Simulation summary

CsTmS2 in R-3m
functional: r2SCAN and r2SCAN+rVV10
electronic permittivity: 4.66
ionic permittivity: 6.69
refractive index: 2.16
birefringence: 0.117
reflectance below the gap: 0.135
electronic polarisability: 14.5 Å³ per formula unit

D022 TaPd3 in I4/mmm
functional: r2SCAN meta-GGA
rms displacement along one axis at 0 K (Ta): 0.029 Å
rms displacement along one axis at 0 K (Pd): 0.034 Å

MgAgAs-type LuNiSb
functional: r2SCAN meta-GGA
largest longitudinal e: 0.37 C/m²
largest longitudinal d: 3.0 pC/N
largest shear d: 5.2 pC/N
size of hydrostatic d: 0.0 pC/N
largest longitudinal g: 16.9 mV m/N
largest thickness coupling k2: 0.4 %

PrCo(CN)6 in P6_3/mmc
functional: r2SCAN meta-GGA
mean on site force constant (Pr): 224 N/m
mean on site force constant (Co): 614 N/m
mean on site force constant (C): 757 N/m
mean on site force constant (N): 659 N/m

Ca3Fe2N4 in Imm2
functional: r2SCAN and HSE06
remark: signs depend on the cell's orientation
piezoelectric strain coefficient (d15): 12.8 pC/N
piezoelectric strain coefficient (d24): -7.6 pC/N
piezoelectric strain coefficient (d31): 9.1 pC/N
piezoelectric strain coefficient (d32): -12.7 pC/N
piezoelectric strain coefficient (d33): 9.2 pC/N

Ba3Sn2S7 in P2_1/c, T = 300 K
functional: r2SCAN+rVV10
frequency below which heat is carried in 100 nm grains (50%): 25 cm-1
frequency below which heat is carried in 100 nm grains (90%): 96 cm-1

La2MgHfO6 in P2_1/c
functional: r2SCAN meta-GGA
static permittivity: 26.6

PdV2O6 in C2/c, electrons
functional: HSE06 + spin-orbit coupling
highest power factor over relaxation time (300 K): 4.7 ×10¹⁰ W/(m K² s)
highest power factor over relaxation time (600 K): 9.6 ×10¹⁰ W/(m K² s)
highest power factor over relaxation time (900 K): 12 ×10¹⁰ W/(m K² s)

NbV2Al in Fm-3m, T = 600 K
functional: r2SCAN meta-GGA
frequency below which heat is carried in 100 nm grains (50%): 165 cm-1
frequency below which heat is carried in 100 nm grains (90%): 241 cm-1

Ni2CoTeO6 in R3, T = 600 K
functional: r2SCAN+U
cubic forces at classical thermal displacements percent of harmonic: 20
four phonon percent of heat carrying phonons scattering: 8
tunnelling percent of conductivity: 8

GaAlTeS in P3m1
functional: r2SCAN meta-GGA
remark: signs depend on the cell's orientation
second-harmonic coefficient (d22): 22.2 pm/V
second-harmonic coefficient (d31): -12.7 pm/V
second-harmonic coefficient (d33): 6.56 pm/V

CsLaCdTe3 in Cmcm
functional: r2SCAN + spin-orbit coupling
undoped conductivity over relaxation time (a, 900 K): 7.9e-05 ×10¹⁸ per Ω m s
undoped conductivity over relaxation time (b, 900 K): 1.4e-05 ×10¹⁸ per Ω m s
undoped conductivity over relaxation time (c, 900 K): 2.2e-05 ×10¹⁸ per Ω m s

La2O2(SeO3) in Pc
functional: r2SCAN meta-GGA
remark: signs depend on the cell's orientation
piezoelectric stress coefficient (e11): 0.93 C/m²
piezoelectric stress coefficient (e12): 1.04 C/m²
piezoelectric stress coefficient (e13): 0.63 C/m²
piezoelectric stress coefficient (e15): 0.32 C/m²
piezoelectric stress coefficient (e24): 0.08 C/m²
piezoelectric stress coefficient (e26): 0.12 C/m²

Ba2CuHgO4 in P4/mmm
functional: r2SCAN meta-GGA
energy of formation: -1.83 eV per atom

AlTaO4 in Pbcn
functional: r2SCAN meta-GGA
rms displacement along one axis at 298 K (Al): 0.057 Å
rms displacement along one axis at 298 K (Ta): 0.050 Å
rms displacement along one axis at 298 K (O): 0.063 Å

CaMg2WN4 in Pmn2_1, T = 300 K
functional: r2SCAN meta-GGA
frequency below which heat is carried (50%): 61 cm-1
frequency below which heat is carried (90%): 181 cm-1

Bi6GeTe10 in R-3m
functional: r2SCAN+rVV10
energy of formation: -0.24 eV per atom
experiment: formation enthalpy -312.8 kJ/mol (powder, 298 K, EMF of concentration cells)

Mg2Al2S5 in P-3m1
functional: r2SCAN+rVV10
rms displacement along one axis at 298 K (Mg): 0.103 Å
rms displacement along one axis at 298 K (Al): 0.093 Å
rms displacement along one axis at 298 K (S): 0.095 Å

K2SiAs2 in Ibam
functional: HSE06 + spin-orbit coupling
undoped conductivity over relaxation time (a, 900 K): 0.00012 ×10¹⁸ per Ω m s
undoped conductivity over relaxation time (b, 900 K): 8.1e-05 ×10¹⁸ per Ω m s
undoped conductivity over relaxation time (c, 900 K): 0.00048 ×10¹⁸ per Ω m s

HgCd2Se3 in Cc
functional: r2SCAN+rVV10 and r2SCAN
elastic constant (C11): 77.0 GPa
elastic constant (C12): 44.5 GPa
elastic constant (C13): 40.2 GPa
elastic constant (C22): 77.1 GPa
elastic constant (C23): 40.2 GPa
elastic constant (C33): 81.9 GPa

Cu3VTeS3 in R3m
functional: r2SCAN meta-GGA
energy above hull: 0.0 meV/atom
cohesive energy: 4.05 eV/atom
density: 4.64 g/cm³
formation energy with spin-orbit coupling: -0.615 eV/atom

YbMgGa4 in P-6m2
functional: PBEsol + spin-orbit coupling
superconducting temperature at other mu star (0.10): 0.00 K
superconducting temperature at other mu star (0.16): 0.00 K

Cs3InS3 in C2/m
functional: r2SCAN+rVV10
vibrational free energy (50 K): 21 meV/atom
vibrational free energy (100 K): 12 meV/atom
vibrational free energy (200 K): -18 meV/atom
vibrational free energy (298 K): -60 meV/atom
vibrational free energy (600 K): -232 meV/atom
vibrational free energy (1000 K): -520 meV/atom

CsDyZnTe3 in Cmcm
functional: r2SCAN+rVV10
mean phonon frequency (Cs): 55 cm-1
mean phonon frequency (Dy): 92 cm-1
mean phonon frequency (Zn): 127 cm-1
mean phonon frequency (Te): 100 cm-1